Simulation summary

Calculations on SrTi2SnO6 (space group P4/mmm) (at 4.5 GPa) with mBJ yield a calculated energy gap of 1.79 eV.
Calculations on Al5PAs4 (space group R3m) with PET-OMat-S (machine-learned potential) yield a ΔHf of -0.50 eV per atom.
With PBE, we obtain for Ti3NbFe2B (space group Fd-3m) a ΔHf of -0.18 eV per atom.
With HSE06, we obtain for a 2D sheet of PbCdBr4 (+0.5% biaxial strain in its plane) a calculated minimum direct energy gap of 4.579 eV.
Calculations on Ga5P2As2Sb (space group Cm) (-1.5% biaxial strain in the (001) plane) with PBEsol+D3(BJ) (remark: doubtful) yield an orientationally averaged effective hole mass (harmonic average) of 0.119 m_e.
Calculations on WMn3Co4P4 (space group Pm) (+2.25% biaxial strain in the (100) plane, other dimensions held) with PBEsol yield a net magnetic moment μ of 0.86 μB/atom.
Calculations on Ta2O5 (space group Cmmm) with PBEsol (remark: doubtful) yield an average nearest-neighbor distance ⟨dNN⟩ of 1.936 Å and a minimum Ta–neighbor distance d_min of 1.903 Å.
With r2SCAN, we obtain for NbWAl6 (space group Cmmm) a B0 of 149 GPa.
Calculations on AuYSe2 (space group P3m1) with SevenNet-0 (machine-learned potential) (remark: doubtful: it relaxed to a cell whose proportions differ from the given one's by over 8%; without LO-TO splitting) yield a highest phonon wavenumber at q = 0 (without LO–TO splitting) of 219 cm⁻¹.
With r2SCAN, we obtain for a 2D sheet of HfTiS2Se2 (+1.6% biaxial strain in its plane) a strain energy Es of 5.642 meV/atom and an average in-plane stress (tensile positive) of 1.452 N/m.
When SrTiO3 (Pm-3m) is measured, the band gap is 3.3 eV (perovskite). With vdW-DF-cx, we obtain for cubic SrTiO3 (space group Pm-3m) a calculated energy gap of 1.83 eV.
Experimentally, GeO2 (P3121) has a = 4.987, c = 5.652 Å (α-quartz type, 299 K) and a density of 4.25 g/cm³ (hexagonal, 298 K). With LDA, we obtain for hexagonal GeO2 an a-axis length of 4.877 Å, a lattice constant c of 5.641 Å, a crystal density of 4.486 g/cm^3, an average nearest-neighbor distance ⟨dNN⟩ of 1.755 Å, a shortest O–X distance (X in the first shell) of 1.755 Å and a longest O bond length in the first coordination shell of 1.762 Å.
Calculations on MnGaSe2Br (space group P2/m) with LDA (remark: not the ground state) yield a cell volume per atom of 22.5 Å³/atom.
With PET-OMat-S (machine-learned potential), we obtain for Hf3TiNb2N6 (space group P-3m1) a ΔHf of -1.53 eV per atom.
Calculations on Ge4SSe3 (space group Pm) with GLLB-SC (remark: doubtful: the k-points may have missed a band edge, or a crossing of bands) yield an electron effective mass of 0.26 m_e.
Calculations on AgLiTa2O6 (space group Cmmm) (at 4 GPa) with PBE yield an a-axis length of 7.712 Å, a b of 7.757 Å, a lattice constant c of 3.955 Å, a crystal density of 8.040 g/cm^3, an average nearest-neighbor distance ⟨dNN⟩ of 2.079 Å and a shortest Ta–X distance (X in the first shell) of 1.977 Å.